First-principles data

[PBEsol] Ir₂Sc₃YMg₄ (Amm2): volume = 21 Å³/atom
[OFR2] SrRuSn3 (I4mm): volume = 25 Å³/atom
[PBEsol] CuTa₅ (Cmmm): volume = 17 Å³/atom
[AM05] CuSrSi (I4₁md): volume = 22 Å³/atom
[vdW-DF3-opt1] CdKP (P6₃/mmc): volume = 27 Å³/atom
[MACE-MPA-0 (machine-learned potential)] strontium stannate (Imma): volume = 14 Å³/atom; vs expt.: SrSnO3 (Pnma): volume 13.13 Å³/atom (diffraction)
[r2SCAN] CuGeSbTe (R3m): volume = 27 Å³/atom
[r2SCAN] TaPSe (Immm): volume = 17 Å³/atom
[rSCAN] LiGaSeS (I212121): volume = 22 Å³/atom
[PBEsol] CoNi₃Nb₂ (R-3m): volume = 12 Å³/atom
[r2SCAN] CaSb2HfO6 (R3) (remark: doubtful): volume = 17 Å³/atom
[GAM] In2Al2PSb3 (R3m): volume = 32 Å³/atom